First-principles data

DFT-r2SCAN run on GaGeLa2Zn2 (P-6m2) finished: density of states within about 0.2 eV of the Fermi level = 0.903 states/eV per atom, Drude plasma energy (mean over directions) = 3.068 eV, Drude plasma energy (in the basal plane) = 3.546 eV, Drude plasma energy (along c) = 1.758 eV, resistivity times mean free path, ρλ (mean over directions) = 17.74 10⁻¹⁶ Ω m², resistivity times mean free path, ρλ (in the basal plane) = 13.85 10⁻¹⁶ Ω m²
DFT-HSE06 run on C4Si2Ti3V3 (P3m1), same cell size and shape as Ti3Ta3C4Si2 finished: density of states within about 0.4 eV of the Fermi level = 0.346 states/eV per atom
r2SCAN+D3(BJ) run on Mo3S5Se (P3m1) finished: energy of formation = -1.01 eV/atom
WC run on CoHfP (P-62m) finished: density of states within about 0.2 eV of the Fermi level = 0.588 states/eV per atom
r2SCAN+SOC run on AlGaSrZn2 (Imm2) finished: volume = 20.2 Å³/atom
DFT-HSE06 run on H6Rb2Sn (P-3m1) finished: mean electron mass = 0.39 m_e
DFT-r2SCAN run on Cu2Ga3NiZr3 (P-62m) finished: energy of formation = -0.57 eV/atom
WC run on Ba2STe (R3m) (remark: doubtful: it includes the strain energy of another functional's geometry) finished: energy relative to the R-3m structure = 51.01 meV/atom
DFT-PBEsol run on Ba3MoO6 (C2/m), (001) plane strained biaxially by +0.75% finished: static permittivity = 47.4
DFT-r2SCAN run on Mg2Se4Sn (I-42m), same cell size and shape as Mg2GeSe4 (remark: without LO-TO splitting) finished: top optical phonon = 293 cm-1
PBE0 run on As2CaO8Pt (C2/m), (001) plane strained biaxially by -1% finished: volume = 13.0 Å³/atom
DFT-PBEsol run on Al2CuSc (P4/mmm) finished: elastic constant C13 = 65.29 GPa, elastic constant C33 = 156.3 GPa, elastic constant C44 = 83.75 GPa, Poisson's ratio (Hill average) = 0.228, longitudinal speed of sound in a polycrystal = 6.606 km/s, transverse speed of sound in a polycrystal = 3.921 km/s
optB86b-vdW run on ordered TaW0.5Mo0.5 (Fm-3m) finished: energy of formation = -0.14 eV/atom
PET-OMat-S (machine-learned potential) run on rock-salt CTa (Fm-3m), (110) plane strained biaxially by -1.6% finished: volume = 11.0 Å³/atom; vs experiment: unstrained CTa (Fm-3m): volume = 11.04 Å³/atom (diffraction)
GLLB-SC run on HgZn3S3Se (P3m1) finished: calculated smallest direct gap = 1.806 eV
DFT-r2SCAN run on Al3GaIn3Sb7 (R3m) finished: lattice constant a = 4.477 Å, lattice constant c = 76.86 Å, density = 5.031 g/cm³, mean distance to the nearest neighbour = 2.709 Å
DFT-r2SCAN run on InGa5P6 (R3) finished: density = 4.258 g/cm³, mean distance to the nearest neighbour = 2.374 Å, lattice constant a = 6.748 Å, lattice constant c = 19.26 Å, mean distance from the P site to its 4 nearest neighbours = 2.395 Å
HSE06+D3(BJ) run on Bi2OSe2 (C2/m) finished: energy of formation = -0.65 eV/atom
TASK run on BaClO2Y (P4mm) finished: mean electron mass = 0.74 m_e
r2SCAN+rVV10 run on Zn3Te2O (Cmc21) finished: hole mass (harmonic mean over directions) = 0.542 m_e, energy of mixing from ZnO and ZnTe in the P63mc structure = 112.8 meV/atom
DFT (LDA) run on MgNi2P2 (I4/mmm) finished: volume = 12.8 Å³/atom
DFT-PBEsol run on GaAl2P2Sb (Imm2) finished: longitudinal speed of sound in a polycrystal = 5.817 km/s, transverse speed of sound in a polycrystal = 3.265 km/s, elastic Debye temperature = 380.6 K
PET-MAD-S 1.6+D3(BJ) (machine-learned potential) run on Cs2N2Te (R-3m) finished: shear modulus (Hill average) = 7.72 GPa, Young's modulus (Hill average) = 19.24 GPa, elastic constant C11 = 22.87 GPa, elastic constant C12 = 8.62 GPa, elastic constant C13 = 4.16 GPa, elastic constant C33 = 34.83 GPa
SevenNet-l3i5 (machine-learned potential) run on FeHf2Mn3 (R-3m) (remark: without LO-TO splitting) finished: top optical phonon = 268 cm-1